[LDA] Fe1 Ni9 Pt2 (P4/mmm, no. 123), +2% uniaxial strain along [001]: magnetization M = 0.74 μ_B/atom
[r²SCAN] tetragonal BaTiO3 (P4mm), +0.5% biaxial strain in the (100) plane: atomic volume = 13.1 Å³ per atom; vs experimental value: unstrained BaTiO3 (P4mm): volume = 12.86 Å³/atom (diffraction)